Computed values

With Quantum ESPRESSO (PBE, equivalent core), we obtain for H2N–Si–CH2–Si(NH)(O)–F dimers at −1.5% strain a ΔE$_{B}$(O 1s) of -0.59 eV and a ΔBE(Si 2p, right atom) of 3.37 eV.
Calculations on cesium hafnium chloride in #225 with HSE06 yield a computed VBM–CBM gap of 5.53 eV. In experiments on Cs2HfCl6 (Fm-3m), the optical gap is 5.6 eV (powder, photoluminescence excitation maximum of the intrinsic 375 nm emission).